hybrid DFT (HSE06) predicts that SmOCl (space group P4/nmm) (+1.6% biaxial strain in the (110) plane) has a largest local magnetic moment (spin contribution) of 4.890 μB.

DFT (PBEsol) predicts that copper gallium oxide (space group #156) has a volume per atom of 11.9 Å^3/atom. As measured, CuGaO2 (R-3m) has a volume of 11.32 Å³/atom (diffraction).